{"formula": "hcp Co", "sg": "P63/mmc", "case": "-1% uniaxial strain along [1-100]", "lab value": "unstrained Co (P63/mmc): saturation moment per atom = 1.72 μB (bulk)", "xc": "GGA-PBEsol", "net spin moment [μ_B/atom]": 1.58}
{"formula": "Co3Ni", "sg": "Pm-3m", "case": "under 3 GPa pressure", "xc": "HSE06", "net spin moment [μ_B/atom]": 1.54}
{"formula": "SrCuO6I", "sg": "P312", "case": "+1.5% uniaxial deformation along [1-100], cell otherwise fixed", "xc": "AM05", "net spin moment [μ_B/atom]": 0.00}
{"formula": "Heusler Co2FeSi", "lab value": "saturation moment per atom = 1.5 μB (L2_1 Heusler)", "xc": "r²SCAN+SOC", "net spin moment [μ_B/atom]": 1.49}
{"formula": "K2NbRuO6", "sg": "P4/mmm", "xc": "LDA", "net spin moment [μ_B/atom]": 0.00}
{"formula": "rhombohedral lanthanum orthoferrite", "lab value": "LaFeO3 (orthorhombic perovskite, Pnma): saturation moment per atom = 0.0088 μB (single crystal, in a saturating field, weak ferromagnetic moment of canted antiferromagnet)", "xc": "LDA", "net spin moment [μ_B/atom]": 0.63}
{"formula": "MnPtF6", "sg": "R-3", "xc": "HISS", "net spin moment [μ_B/atom]": 0.00}
{"formula": "CoC2N2S2", "sg": "C2/m", "xc": "PBEsol+SOC", "net spin moment [μ_B/atom]": 0.14}
{"formula": "iron tetranitride", "sg": "P-1", "case": "-1% isotropic strain within the (001) plane", "xc": "GGA-PBEsol", "net spin moment [μ_B/atom]": 0.02}
{"formula": "Sr6AlFeO2", "sg": "Fm-3m", "xc": "WC", "net spin moment [μ_B/atom]": 0.19}
{"formula": "MoCu3", "sg": "Pm-3m", "case": "same cell size and shape as MoZn3", "xc": "AM05", "net spin moment [μ_B/atom]": 0.38}
{"formula": "MnGa", "sg": "P2_13", "case": "under 5 GPa pressure", "xc": "LDA", "net spin moment [μ_B/atom]": 1.11}
{"formula": "CoPt2Cu", "sg": "C2/m", "xc": "HSE12", "net spin moment [μ_B/atom]": 0.70}
{"formula": "Hf2CrRh", "sg": "P4/mmm", "xc": "MGGAC", "net spin moment [μ_B/atom]": 0.28}
{"formula": "spinel MgV2O4", "case": "+2% isotropic strain within the (001) plane", "xc": "optB88-vdW", "remark": "not the ground state", "net spin moment [μ_B/atom]": 0.56}
{"formula": "BaFeO3", "sg": "Pm-3m", "case": "under biaxial strain of -2.25% in the (001) plane, other dimensions fixed", "lab value": "unstrained BaFeO3 (cubic perovskite, Pm-3m): saturation moment per atom = 0.7 μB (powder, in a saturating field, magnetisation)", "xc": "HSE06", "net spin moment [μ_B/atom]": 0.80}
{"formula": "MnAu2Ga", "sg": "Fm-3m", "case": "+1.2% [110] uniaxial strain", "xc": "r²SCAN+rVV10", "net spin moment [μ_B/atom]": 1.04}
{"formula": "BaRu2Sn", "sg": "R-3m", "xc": "r²SCAN", "net spin moment [μ_B/atom]": 0.38}
{"formula": "Heusler TiFe2Ga", "xc": "GGA-PBEsol", "net spin moment [μ_B/atom]": 0.22}
{"formula": "FeMn4", "sg": "I4/m", "case": "under 12 GPa pressure", "xc": "HSE06", "net spin moment [μ_B/atom]": 0.00}
{"formula": "HfVS2Se2", "sg": "C2/m", "xc": "HISS", "net spin moment [μ_B/atom]": 0.19}
{"formula": "alpha-AuO2F6", "xc": "r²SCAN+D3(BJ)-ATM", "net spin moment [μ_B/atom]": 0.11}
{"formula": "MnFe2Co3", "sg": "P4/mmm", "xc": "PBEsol+SOC", "net spin moment [μ_B/atom]": 2.29}
{"formula": "CrMn2Ga", "sg": "Fm-3m", "xc": "r²SCAN+SOC", "remark": "doubtful: the run may have ended in a false, metastable or unconverged electronic or spin state", "net spin moment [μ_B/atom]": 2.88}